Simulation summary

[DFT (r2SCAN)] TaNb3As2P2 (No. 8): shortest P nearest-neighbour distance = 2.526 Å, maximum first-shell P–neighbour separation r_max = 2.557 Å
[SevenNet-l3i5 (machine-learned potential)] CuScTe2 (No. 122): elastic stiffness constant C44 = 12.22 GPa, VRH Poisson's ratio = 0.401, longitudinal acoustic velocity (polycrystalline average) = 3.123 km/s, polycrystalline transverse sound velocity = 1.272 km/s, elastic Debye temperature θD = 136.6 K
[PBEsol+SOC] D019 Fe3Ga (P63/mmc), spins up-up-down: net spin moment = 0.3 μB/atom
[rev-vdW-DF2] stannic oxide (SnO2) (No. 180): conduction-band effective mass = 0.36 m₀ [lab value: SnO2 (P42/mnm): electron mass 0.3 m_e (density-of-states)]
[hybrid DFT (HSE06)] Cd4ZnSe5 (I-4), -2.4% biaxial strain in the (001) plane: conduction-band effective mass = 0.11 m₀
[r2SCAN+D3(BJ)] C10H8Br2Fe (No. 4), at 4 GPa: lowest zone-center optical phonon frequency (negative if imaginary) = 50.47 cm-1
[DFT-PBEsol] LiZn2SbSe4 (No. 121): directionally averaged hole effective mass (harmonic mean) = 0.697 m₀
[Stillinger-Weber (force field)] Cd4ZnSTeSe3 (No. 5): V/N = 27 Å³ per atom
[DFT-PBEsol] LaRhTl4Si2 (P4/mmm): formation energy = -0.1 eV/atom
[PET-OMAD-S (machine-learned potential)] HfNi2Ru4Zn (No. 38), -1.5% biaxial strain in the (001) plane: V/N = 13 Å³ per atom
[HISS] Au8Ag (No. 139), -1% uniaxial strain along [110]: calculated band gap Eg = 0.0 eV
[mBEEF] HfSn4S8Se2 (No. 156): directionally averaged hole effective mass (harmonic mean) = 0.356 m₀
[PET-OMat-S (machine-learned potential)] Sc6ZnAl5 (No. 65): lowest zone-center optical phonon frequency (negative if imaginary) = 53.10 cm-1
[optB88-vdW] Sn2ZnSb2 (P3m1): V/N = 30 Å³ per atom
[SevenNet-0 (machine-learned potential)] BaMg5Ga2 (No. 71): formation energy = -0.2 eV/atom
[DFT-PBEsol] strontium manganite (SrMnO3) (No. 167) (remark: not the ground state): net spin moment = 0.6 μB/atom
[AM05] CuCaAlSe3 (No. 8) (remark: doubtful): directionally averaged hole effective mass (harmonic mean) = 0.823 m₀
[DFT-PBEsol] NaUS4 (No. 166): calculated band gap Eg = 0.0 eV
[DFT (r2SCAN)] Zr2TiRh3 (Immm), +4.5% uniaxial strain along [001]: V/N = 17 Å³ per atom
[PET-OMat-S (machine-learned potential)] C11b Cr2Al (No. 139), at 4 GPa: V/N = 12 Å³ per atom
[DFT (r2SCAN)] Mg2HgZnTe4 (No. 6): V/N = 33 Å³ per atom
[MACE-MPA-0 (machine-learned potential)] Fe2Ru9Cu (No. 123), +1.5% biaxial strain in the (001) plane: strain energy per atom = 6.453 meV atom⁻¹, half-trace of the in-plane stress tensor (compression negative) = 4.979 GPa
[SevenNet-l3i5 (machine-learned potential)] Zr3TiIn2C2 (P3m1): lowest zone-center optical phonon frequency (negative if imaginary) = 50.25 cm-1
[HSE12s] silver dicyanamide (AgC2N3) (No. 62), +2.4% biaxial strain in the (100) plane: calculated direct gap Eg,dir = 5.295 eV
[PBEsol+DMFT] Cu5O8 (No. 216): maximum PM-phase persistent d-shell moment = 0.374 Bohr magnetons, max. d-shell μ_inst = 1.013 Bohr magnetons, quasiparticle mass enhancement factor m*/mb = 1.641
[DFT (LDA)] Sr5N2Se2 (No. 12), at 8 GPa: conduction-band effective mass = 0.24 m₀
[HISS] IrO2 (P42/mnm), +4.5% shear strain between [110] and [001]: calculated band gap Eg = 0.0 eV [lab value: unstrained IrO2 (rutile, P42/mnm): band gap 0 eV (metallic, no gap)]
[r2SCAN+rVV10] ordered MoSe1.5Te0.5 (No. 156): calculated direct gap Eg,dir = 1.056 eV [lab value: MoSe1.5Te0.5 (alloy, P63/mmc): optical gap 1.42 eV (1 layer, photoluminescence peak)]
[DFT (LDA)] Sr2Pt3Sb4 (No. 115): density of electronic states g(E) within roughly 0.2 eV on either side of the Fermi level = 0.435 states/eV per atom
[mTASK] LiTiIrSn (No. 216), on the lattice of LiHfIrSn: conduction-band effective mass = 1.69 m₀
[optPBE-vdW] Hf3NbO8 (No. 65), +1.5% uniaxial strain along [010]: density of electronic states g(E) within roughly 0.4 eV on either side of the Fermi level = 0.415 states/eV per atom
[DFT-PBEsol] ordered In2.5Ga0.5Te4 (No. 82), -1.5% uniaxial strain along [001]: density of electronic states g(E) within roughly 0.4 eV on either side of the Fermi level = 0.280 states/eV per atom, strain energy per atom = 0.716 meV atom⁻¹, uniaxial stress (+ tensile, − compressive) = -0.487 GPa